{"formula": "K1 Na1 O7 S2", "sg": "#2", "xc": "r2SCAN", "volume [Å3/atom]": 14, "experiment": "volume 14.00 Å³/atom (diffraction)"}
{"formula": "PdSi15C16", "sg": "Cm", "xc": "r2SCAN", "bulk elastic modulus [GPa]": 222}